{"formula": "ordered Cd0.8Zn0.2Te", "sg": "I-4", "case": "temperature: 900, bands: hse06, carriers: electrons, doping: 19", "xc": "r2SCAN's bands fitted to HSE06's (with spin-orbit coupling)", "band gap of the bands used, in HSE06 with spin-orbit coupling [eV]": 1.39}
{"formula": "Ti2TaC3", "sg": "P-3m1", "xc": "r2SCAN, for the best-conducting or the mean polarisation", "remark": "above a zero of ε1 at 1.41 eV that is too damped to count", "energy of the lowest plasmon for the best-conducting or the mean polarisation [eV]": 23.26}
{"formula": "HfVO4", "sg": "P2/c", "case": "temperature: 300", "xc": "r2SCAN+U", "remark": "without scattering by spins", "lattice thermal conductivity in its best direction at 300 K by the Boltzmann equation in r2SCAN+U [W/(m K)]": 9.68, "mean lattice thermal conductivity with one isotope of each element at 300 K by the Boltzmann equation in r2SCAN+U [W/(m K)]": 8.29, "lattice thermal conductivity along a at 300 K by the Boltzmann equation in r2SCAN+U [W/(m K)]": 9.53, "lattice thermal conductivity along b at 300 K by the Boltzmann equation in r2SCAN+U [W/(m K)]": 6.02, "lattice thermal conductivity along c at 300 K by the Boltzmann equation in r2SCAN+U [W/(m K)]": 9.21}
{"formula": "LiGe3SbTe5", "sg": "R3m", "case": "(0001) surface", "xc": "r2SCAN+rVV10", "surface energy [J/m²]": 0.4}
{"formula": "Zn3MnS4", "sg": "I-42m", "xc": "r2SCAN+rVV10, with HSE06's ε∞", "static dielectric constant": 8}
{"formula": "delafossite AgScO2", "case": "temperature: 300, mass of: Ag, mass: 63.5", "xc": "Boltzmann equation in r2SCAN, with Ag's mass set to 63.5", "mean lattice thermal conductivity at 300 K by the Boltzmann equation in r2SCAN, with one element's mass changed [W/(m K)]": 24.86, "lattice thermal conductivity in its best direction at 300 K by the Boltzmann equation in r2SCAN, with one element's mass changed [W/(m K)]": 32.06, "lattice thermal conductivity in its worst direction at 300 K by the Boltzmann equation in r2SCAN, with one element's mass changed [W/(m K)]": 21.25, "ratio of the best direction's lattice thermal conductivity to the worst's at 300 K by the Boltzmann equation in r2SCAN, with one element's mass changed": 1.51, "mean lattice thermal conductivity with one isotope of each element at 300 K by the Boltzmann equation in r2SCAN, with one element's mass changed [W/(m K)]": 24.94, "mean width of the phonons, as a share of their frequency, at 300 K by the Boltzmann equation in r2SCAN, with one element's mass changed [%]": 3.34}
{"formula": "HBr phase III", "xc": "HSE06 hybrid DFT", "calculated least direct gap [eV]": 5.91, "calculated band gap with spin-orbit coupling [eV]": 5.81}
{"formula": "CuPtF6", "sg": "P-1", "xc": "r2SCAN+U", "shear modulus [GPa]": 23, "Young's modulus [GPa]": 60}
{"formula": "CuIn2Se4", "sg": "I-4", "xc": "r2SCAN+rVV10, from the optical spectrum", "plasma energy of the free electrons [eV]": 2.59}
{"formula": "ScSbS3", "sg": "Pnma", "case": "temperature: 300", "xc": "r2SCAN+rVV10", "lattice thermal conductivity along c at 300 K by the Boltzmann equation in r2SCAN [W/(m K)]": 1.14}
{"formula": "SrPtIn", "sg": "Pnma", "xc": "r2SCAN+rVV10", "density [g/cm³]": 9.13, "energy above competing phases [meV/atom]": -17, "cohesive energy [eV/atom]": 4.44, "states at Fermi level [per eV per atom]": 0.47}
{"formula": "ThFe2Ge2", "sg": "I4/mmm", "case": "(116) face", "xc": "r2SCAN meta-GGA", "surface energy [J/m²]": 1.3}
{"formula": "MgGeP2", "sg": "I-42d", "case": "temperature: 300", "xc": "HSE06 hybrid DFT", "lattice thermal conductivity along c at 300 K by the Boltzmann equation in HSE06 [W/(m K)]": 26.36}
{"formula": "V3C", "sg": "Cmcm", "xc": "r2SCAN meta-GGA", "net magnetic moment [μB per atom]": 0.0}
{"formula": "CaAuSn", "sg": "Imm2", "case": "(011) face", "xc": "r2SCAN meta-GGA", "surface energy [J/m²]": 0.7}
{"formula": "CrTiVTe4", "sg": "Cm", "xc": "r2SCAN meta-GGA", "bulk modulus [GPa]": 54}
{"formula": "CsLi2BS3", "sg": "Pnma", "xc": "r2SCAN meta-GGA", "shear modulus [GPa]": 12, "Young's modulus [GPa]": 32}
{"formula": "Ba3MgNb2O9", "sg": "P-3m1", "xc": "r2SCAN meta-GGA", "remark": "without LO-TO splitting", "highest zone-center phonon frequency [cm⁻¹]": 786, "experiment": "highest zone-centre phonon = 789 cm⁻¹ (Raman spectroscopy)"}
{"formula": "HfRuGa", "sg": "P-62m", "xc": "r2SCAN meta-GGA", "bulk modulus [GPa]": 177}
{"formula": "BaBiO(BO3)", "sg": "Pnma", "xc": "r2SCAN with independent particles and HSE06's gap, at 589 nm", "birefringence at 589 nm, if that lies below the direct gap": 0.113, "refractive index at 589 nm, if that lies below the direct gap": 1.97}
{"formula": "Sn2SiS6", "sg": "C2/c", "xc": "r2SCAN+rVV10", "net magnetic moment [μB per atom]": 0.0}
{"formula": "Ba2PtZn", "sg": "Amm2", "xc": "r2SCAN meta-GGA", "shear modulus [GPa]": 11, "Young's modulus [GPa]": 29}
{"formula": "Sr3BiN", "sg": "Pm-3m", "xc": "Boltzmann equation in r2SCAN", "share of the lattice thermal conductivity that is tunnelling between modes at 300 K by the Boltzmann equation in r2SCAN [%]": 8.14, "ratio of the best direction's lattice thermal conductivity to the worst's at 300 K by the Boltzmann equation in r2SCAN": 1.00, "lattice thermal conductivity in its worst direction at 300 K by the Boltzmann equation in r2SCAN [W/(m K)]": 2.86, "mean width of the phonons, as a share of their frequency, at 300 K by the Boltzmann equation in r2SCAN [%]": 3.35, "mean lattice thermal conductivity at 300 K by the Boltzmann equation in r2SCAN [W/(m K)]": 2.86}
{"formula": "Na2AlRhO4", "sg": "C2/m", "xc": "r2SCAN, harmonic", "lowest optical phonon at Γ (negative if imaginary) by r2SCAN [cm⁻¹]": 188, "highest phonon at Γ without the LO shift by r2SCAN [cm⁻¹]": 608, "lowest phonon among the waves that double the cell (negative if imaginary) by r2SCAN [cm⁻¹]": 87, "most imaginary phonon (negative, or 0 if there is none) by r2SCAN [cm⁻¹]": 0, "top of the phonon spectrum by r2SCAN [cm⁻¹]": 710, "mean phonon frequency by r2SCAN [cm⁻¹]": 382}